Calculated properties

1. HfZr2CN2 (space group I4mm, no. 107): GGA-PBEsol density of states within about 0.2 eV of the Fermi energy 0.247 states/eV per atom
2. WC-type niobium nitride: optB88-vdW lowest optical phonon frequency at Γ (imaginary shown as negative) 501.1 cm^-1
3. hexagonal close-packed lithium metal, -1.5% uniaxial deformation along [0001]: GGA-PBEsol mass per unit volume 0.575 g/cm³; vs observed: unstrained Li (hcp, P63/mmc): density 0.544 g/cm³ (78 K, X-ray diffraction)
4. Cu3Au-type PtCu3, ε_biax = -0.75% in the (111) plane: DFT-LDA density of states within about 0.2 eV of the Fermi energy 0.461 states/eV per atom, average Fermi velocity 5.206 10⁵ m/s
5. ScAu2Mg (space group Fm-3m, no. 225): MS2 (remark: doubtful: it includes the strain energy of another functional's geometry) formation energy from the elements -0.77 eV/atom
6. KNa3Cl4 (space group Pm-3m, no. 221): HSE06@PBE computed band gap E_g 6.18 eV
7. Al2AsSb (space group P-4m2, no. 115), at 2 gigapascals: GW (G0W0 from PBEsol) computed minimum vertical band gap 1.254 eV
8. iron pyrite (FeS2), at 15 gigapascals: GGA-PBEsol mean atomic volume 11.8 A^3/atom; vs observed: FeS2 (Pa-3) at ambient pressure: volume 13.25 Å³/atom (diffraction)
9. delafossite CuRhO2 (space group R-3m, no. 166): GGA-PBEsol Voigt–Reuss–Hill shear modulus 46.19 GPa, Young's modulus (Voigt–Reuss–Hill average) 128.1 GPa, stiffness matrix element C11 235.4 GPa, stiffness matrix element C12 114.7 GPa, stiffness matrix element C13 171.9 GPa
10. rock-salt potassium fluoride: GGA-PBE aggregate compressional wave velocity V_P 4.631 km s⁻¹, transverse elastic wave velocity in the polycrystal 2.631 km s⁻¹, elastic-constant Debye temperature T_D 321.2 K; vs observed: longitudinal speed of sound 4.63 km/s (rock salt, 300 K, Hill average of single-crystal constants, ultrasonic pulse), transverse speed of sound 2.548 km/s (NaCl structure, polycrystal, derived from elastic constants and density, VRH average), Debye temperature 336 K (from elastic constants at 4.2 K)
11. cubic strontium chloride, ε_biax = +2% in the (001) plane: PET-OMat-S (machine-learned potential) mean atomic volume 30.0 A^3/atom; vs observed: unstrained SrCl2 (Fm-3m): volume 28.23 Å³/atom (diffraction)
12. YTi3N4 (space group Pm-3m): WC density of states within about 0.4 eV of the Fermi energy 0.404 states/eV per atom
13. Al2GaN3 (space group Immm, no. 71): r²SCAN m_h* (harmonic average over directions) 0.718 m_e
14. Zr3MoN4 (space group P-6m2): GGA-PBEsol ρ_ab (phonon-limited, 300 K) 128.4 μΩ cm, c-axis ρ_e-ph at 300 K 91.44 μΩ cm, λ 1.610, mean free path l_e of conduction electrons at 300 K 1.779 nm
15. CuAu-ordered InGaSb2: DFT-LDA mean atomic volume 30.3 A^3/atom
16. strontium sulfide (SrS) (space group Fm-3m, no. 225), keeping the BaS lattice: GGA-PBEsol mean NN distance 3.171 Å, average Sr-site bond length (6 nearest neighbors) 3.171 Å
17. LiMg2P2 (space group I4/mmm): r2SCAN+rVV10 (remark: without LO-TO splitting) highest optical phonon frequency at Γ 352 cm^-1
18. Rb2IF (space group P4/mmm, no. 123): GGA-PBEsol incompressibility 13 GPa
19. beta-silicon carbide: WC effective mass of electrons 0.29 m_e; vs observed: electron mass 0.31 m_e (zincblende)
20. Ti2HfCN2 (space group I4/mmm, no. 139): WC density of states within about 0.2 eV of the Fermi energy 0.366 states/eV per atom
21. NaLi3Cl4 (space group Pm-3m, no. 221): r²SCAN mass per unit volume 2.133 g/cm³, mean NN distance 2.624 Å, unit cell dimension a 5.248 Å, Na–neighbour distance averaged over the 6 closest atoms 2.624 Å, Li–neighbour distance averaged over the 6 closest atoms 2.624 Å
22. wurtzite CdSe (space group P63mc): GGA-PBEsol lowest optical phonon frequency at Γ (imaginary shown as negative) 29.81 cm^-1, lattice thermal conductivity at 300 K, averaged over x, y and z 7.582 W/mK, κ_L (⊥ c, 300 K) 7.298 W/mK, phonon thermal conductivity along the c-axis at 300 K 8.150 W/mK, Tr(κ_L)/3 at 300 K with zero isotopic mass variance 7.798 W/mK; vs observed: thermal conductivity 0.09 W/(cm K) (hexagonal), thermal conductivity 6.2 W/(m K) (hexagonal, point group 6mm, single crystal, in the basal plane, 293 K), thermal conductivity 6.9 W/(m K) (hexagonal, single crystal, along c)
23. zinc-blende GaP (space group F-43m), at 2 GPa: GGA-PBEsol incompressibility 93 GPa; vs observed: GaP (F-43m) at ambient pressure: bulk modulus 88 GPa (293 K)
24. TaSiC2 (space group P3m1): PET-MAD-S 1.6 (machine-learned potential) stiffness matrix element C44 84.47 GPa, ν_H 0.275, aggregate compressional wave velocity V_P 6.711 km s⁻¹, transverse elastic wave velocity in the polycrystal 3.739 km s⁻¹, elastic-constant Debye temperature T_D 537.8 K